Calculated properties

Compound & Symmetry & Case & Method & Remark & Result & observed \\
\hline
chalcopyrite ZnGeP$_{2}$ & I-42d, no. 122 & - & r2SCAN, without spin-orbit coupling, averaged at 300 K & - & avg. m$_{h}$* 0.39 mₑ & hole mass 0.5 m_e (chalcopyrite) \\
HfPbCl$_{6}$ & C2, no. 5 & - & r2SCAN+rVV10 & - & magnetic moment per atom 0.0 μB/atom & - \\
Ba2Y3Te4F2 & P-3m1 & - & r2SCAN+rVV10 & - & E$_{form}$ -2.4 eV per atom & - \\
GeSi3 & I-42d & temperature: 300 & HSE06 hybrid DFT & - & lattice thermal conductivity along the c axis at room temperature (BTE, HSE06) 67.82 W/m-K & Si0.75Ge0.25 (alloy, amorphous): thermal conductivity 0.76 W/(m K) (298 K, sputtered film, out-of-plane) \\
NbMgLiO$_{4}$ & Imma, no. 74 & - & r2SCANh & - & magnetic moment per atom 0.0 μB/atom & - \\
RuAs$_{2}$ & Cmce, no. 64 & - & rev-vdW-DF2 & - & crystallographic density D$_{x}$ 8.31 g/cm^3; D(E$_{F}$) 0.223 per eV per atom & RuAs2 (marcasite, Pnnm): density 8.25 g/cm³ (from X-ray cell) \\
VLaO$_{4}$ & I4$_{1}$/a, no. 88 & - & r2SCAN meta-GGA & - & B$_{0}$ 135 GPa & VLaO4 (P21/c): bulk modulus 99 GPa (equation of state) \\
CuRbCs$_{2}$SiTe$_{4}$ & Cm, no. 8 & - & r2SCAN meta-GGA & - & magnetic moment per atom 0.0 μB/atom & - \\
FeKO$_{2}$ & Pna2$_{1}$, no. 33 & - & r2SCAN+U & without LO-TO splitting & maximum zone-center phonon frequency (no LO-TO splitting) 762 cm^-1 & - \\
GeTe$_{2}$O$_{8}$ & Cc, no. 9 & - & HSE06 hybrid DFT & - & calculated minimum direct energy gap 3.46 eV & - \\
(111) NiSmH$_{3}$ surface & Cmcm, no. 63 & - & r2SCAN meta-GGA & - & electron work function 3.4 eV & - \\
BiNaTe$_{2}$ & Fd-3m, no. 227 & temperature: 600, bands: hse06, carriers: holes, doping: 19 & AMSET without the carriers' screening of phonons (r2SCAN's bands fitted to HSE06's, with spin-orbit coupling) & - & AMSET-predicted Seebeck coefficient α at n$_{h}$ = 10¹⁹ cm⁻³ and T = 600 K 554 μV/K; maximum p-type power factor at 600 K from AMSET 11.0 μW/(cm K²); (S²σ)_max for hole doping along the highest-PF axis (AMSET, T = 600 K) 11.0 μW/(cm K²); p-type power factor anisotropy at 600 K (AMSET, best-axis peak over worst-axis value at the same doping) 1.0; peak p-type ZT at 600 K with an assumed lattice thermal conductivity 0.53 & - \\